- α-Ti (space group P63/mmc): PET-OMAD-S (machine-learned potential) GH 47.70 GPa, Young's modulus (Voigt–Reuss–Hill average) 124.8 GPa, second-order elastic constant C11 174.6 GPa, second-order elastic constant C12 79.12 GPa, second-order elastic constant C13 69.03 GPa, second-order elastic constant C33 195.6 GPa [observed: shear modulus = 44 GPa (hexagonal), Young's modulus = 110 GPa (approximate), C11 = 162.4 GPa (α, hexagonal close-packed, single crystal, 298 K, adiabatic), C12 = 92 GPa (hcp, single crystal, 298 K), C13 = 69 GPa (hcp, single crystal, 298 K), C33 = 180 GPa (hexagonal, single crystal)]
- NaCl-type CsF: DFT (LDA) (remark: doubtful; without LO-TO splitting) highest optical phonon frequency at Γ 148 cm^-1 [observed: CsF (Fm-3m): highest zone-centre phonon = 127 cm⁻¹ (film, far-infrared transmission)]
- ordered LaCl1.5I1.5 (space group No. 38): MACE-MPA-0+D3(BJ) (machine-learned potential) bulk modulus B0 25 GPa
- N2TaV (space group No. 156), uniaxial strain ε = -2% along [0001]: DFT-r2SCAN (remark: doubtful) strain energy 7.818 meV/atom
- ordered Hf0.75Zr0.25O2 (space group No. 25), at p = 6 GPa: DFT-PBEsol d_max from Hf to its first coordination shell 2.062 Å, dilatation ΔV/V -2.830 %
- AsBrGa2 (space group No. 160), ε_biax = -1% in the (0001) plane: DFT (LDA) cell volume per atom 26 Å3/atom
- Al2CoRu (space group No. 139): DFT-PBEsol formation energy from the elements -0.6 eV atom⁻¹
- ordered GaTe0.5Se0.25S0.25, isolated sheet, +1% uniaxial strain along the shortest lattice vector: HSE06@PBE (remark: doubtful) ionization potential 6.0 eV
- ordered W0.5Mo0.5S0.75Se1.25 (space group No. 156), ε_biax = -1.6% in the (0001) plane: PBE+D3(BJ) cell volume per atom 18 Å3/atom
- ordered Sc0.4In0.2Al0.4N (space group No. 166), R-3m chemical order, 25% hetero-pairs: DFT-PBEsol configurational energy relative to the ordered R-3m structure containing 0% unlike pairs -18.43 meV/atom
- ordered CdS0.5Se0.5 (space group No. 115), ε_biax = +1.5% in the (001) plane: DFT-PBEsol cell volume per atom 27 Å3/atom
- Ga2SeS (space group P-3m1): PET-OMAD-S+D3(BJ) (machine-learned potential) lowest zone-center optical phonon frequency (negative if imaginary) 24.99 cm^-1
- ordered LiTa0.5Nb0.5Se3 (space group No. 83): DFT-HSE06 computed band gap Eg 0.0 eV
- Mg3SSeTe (space group P3m1): DFT-HSE06 computed direct gap Eg,dir 2.295 eV
- S4SnSr2 (space group No. 40), uniaxial strain ε = +2% along [100]: DFT-PBEsol hole effective mass (harmonic mean over directions) 0.979 m0, strain energy 1.170 meV/atom, uniaxial normal stress (compression negative) 0.742 GPa
- delta′-NbN (space group P63/mmc): RPBE (remark: doubtful: it includes the strain energy of another functional's geometry) total energy with respect to the NaCl-type structure -24.57 meV/atom